DFT results

According to PET-OMAD-S (machine-learned potential), Hf2HgN2 (P4mm) has an atomic volume of 18.5 A^3/atom.

At the DFT-PBEsol level, η-AuSn4 (Ccce) shows a density ρ of 8.954 g/cc, a nearest-neighbor distance averaged over all atoms of 2.861 angstrom, an a-axis length of 6.516 angstrom, a b-axis lattice constant of 11.81 angstrom, a unit-cell parameter c of 6.475 angstrom and an average of the 8 shortest interatomic distances from the Au site of 2.874 angstrom. In experiments on AuSn4 (Ccce), a = 6.516 Å (298 K, Bond X-ray diffractometry, on the paper's own axes). In experiments on AuSn4 (Aea2), the density is 8.931 g/cm³ (297.8 K, specific gravity of alloy at this composition).

At the PET-OMAD-S (machine-learned potential) level, Hg2 S1 Se1 (P-4m2, No. 115) shows a lowest q = 0 optical phonon frequency ν_opt (minus sign if imaginary) of 17.50 cm^-1.

At the PBE+U level, Co1 Hg1 O2 (Pna2_1, No. 33) shows an a-axis length of 5.934 angstrom, a b-axis lattice constant of 7.136 angstrom and a unit-cell parameter c of 5.662 angstrom.

At the DFT (r2SCAN) level, ferroelectric LiNbO3 (R3c) shows a directionally averaged hole effective mass (harmonic mean) of 1.936 m0.

According to WC, L12 FeNi3 (+0.5% uniaxial strain parallel to [001]) (remark: doubtful) has a Fermi-surface average of vF of 3.180 10⁵ m/s.

According to DFT-PBEsol, zinc-blende InP (F-43m) (+2% biaxial strain in the (001) plane, other dimensions held) has a lowest q = 0 optical phonon frequency ν_opt (minus sign if imaginary) of 282.1 cm^-1.

At the DFT-PBEsol level, Al3 Ga1 N4 (P-43m, No. 215) (-0.8% biaxial strain parallel to (001)) shows a lowest q = 0 optical phonon frequency ν_opt (minus sign if imaginary) of 243.2 cm^-1, a direction-averaged optical dielectric constant of 4.887, an orientationally averaged refractive index in the long-wavelength limit of 2.211 and an extraordinary minus ordinary refractive index of 0.000.

According to DFT-PBE, Ge1 O8 Zr3 (P2/m, No. 10) (keeping the Sn3GeO8 lattice) has a K0 of 228 GPa.

At the DFT-PBE level, InGa (Aem2) (+2.4% uniaxial strain along [001], other dimensions held) shows a density of states within about 0.2 eV of the Fermi energy of 0.254 states/eV per atom, a strain energy of 2.316 meV/atom and a uniaxial stress (+ tensile, − compressive) of 1.330 GPa.

According to PET-OMAD-S+D3(BJ) (machine-learned potential), tungsten(IV) sulfide (P6_3/mmc, No. 194) (+2% uniaxial strain parallel to [11-20]) has a lowest q = 0 optical phonon frequency ν_opt (minus sign if imaginary) of 32.71 cm^-1.

At the GW (G0W0 from PBE) level, rutile TiO2 (P42/mnm) (+4.5% shear strain between [100] and [001]) shows a calculated direct band gap of 3.101 eV. When unstrained TiO2 (rutile, P42/mnm) is measured, the smallest direct gap is 3.2 eV.

According to CHGNet 0.3.0 (machine-learned potential), tetragonal barium metatitanate (P4mm, No. 99) has an atomic volume of 13.4 A^3/atom. Experimentally, BaTiO3 (P4mm) has a volume of 12.86 Å³/atom (diffraction).

According to MACE-MPA-0 (machine-learned potential), C3 Nb3 Si1 V1 (P3m1, No. 156) has an enthalpy of formation of -0.53 eV/atom.

At the DFT-PBEsol level, Hg1 Mg5 O6 (Cmmm, No. 65) shows a calculated VBM–CBM gap of 0.00 eV.

According to DFT-PBEsol, L12 AuCu3 (Pm-3m, No. 221) (-0.8% biaxial strain parallel to (001)) has a calculated VBM–CBM gap of 0.00 eV. Measurements on unstrained AuCu3 (Pm-3m) find a band gap of 0 eV (a metal, no gap).

According to DFT (r2SCAN), SnSi5Ge6 (C2) (remark: doubtful) has a conduction-band effective mass of 0.27 m0.

According to DFT-PBEsol, Al1 Ga1 In2 O6 (R3, No. 146) (+2.4% biaxial strain parallel to (0001)) has a conduction-band effective mass of 0.20 m0.

At the DFT-PBE level, indium mononitride (-1.2% biaxial strain parallel to (0001)) shows a lowest q = 0 optical phonon frequency ν_opt (minus sign if imaginary) of 81.38 cm^-1.

According to DFT (LDA), a two-dimensional structure of Sb2 Sn1 Te4 has a directionally averaged hole effective mass (harmonic mean) of 0.131 m0.

At the DFT-PBE level, As2 Hg1 K4 (R-3m, No. 166) shows a conduction-band effective mass of 0.26 m0.

At the MACE-MPA-0+D3(BJ) (machine-learned potential) level, Cd1 Mg2 O6 Zn3 (Cm, No. 8) shows a GH of 34.19 GPa, an E_VRH of 93.80 GPa, a Hill-averaged Poisson ratio of 0.372, a polycrystalline longitudinal elastic wave velocity vl of 5.821 km s⁻¹, a transverse elastic wave velocity in the polycrystal of 2.631 km s⁻¹ and an elastic Debye temperature θD of 378.6 K.

According to hybrid DFT (HSE06), O6 Sb1 Sn2 V1 (Amm2, No. 38) (keeping the Sn2SbNbO6 lattice) has a calculated VBM–CBM gap of 1.97 eV.

At the DFT-PBE level, Al1 In1 O3 (R3c, No. 161) shows a calculated direct band gap of 2.491 eV.

At the DFT (r2SCAN) level, O4 Si1 Sn1 (Pmma, No. 51) (at a pressure of 1.5 GPa) shows a conduction-band effective mass of 0.56 m0.

At the DFT-PBE level, Li1 S6 Sb1 Ti2 (R3, No. 146) (+0.75% uniaxial strain parallel to [0001]) (remark: doubtful) shows a directionally averaged hole effective mass (harmonic mean) of 1.454 m0.

According to DFT-PBEsol, Co4 Ge1 Si1 (P-6m2, No. 187) has an atomic volume of 10.7 A^3/atom.

According to DFT (r2SCAN), LaFeTi2O6 (I-42m) has a density of states within about 0.2 eV of the Fermi energy of 0.398 states/eV per atom, a near-EF spin polarization of -85.38 % and a max. atomic spin moment ms of 3.491 Bohr magnetons.

At the DFT-PBEsol level, Mg1 Ni3 Si1 (Pm-3m, No. 221) shows a density of states within about 0.2 eV of the Fermi energy of 0.609 states/eV per atom.

At the rigid-ion Morse (force field) level, Ge1 O8 Si1 Sn2 (Cmm2, No. 35) (-4.5% [001] uniaxial strain, lateral dimensions fixed) shows a strain energy of 37.78 meV/atom and a uniaxial stress (+ tensile, − compressive) of -27.27 GPa.

According to DFT (r2SCAN), C1 Mo1 N1 Ti1 (P3m1, No. 156) has an atomic volume of 10.3 A^3/atom.

According to DFT (r2SCAN), Ba1 Cr1 O4 Y1 (Pnma, No. 62) has a max. atomic spin moment ms of 2.760 Bohr magnetons.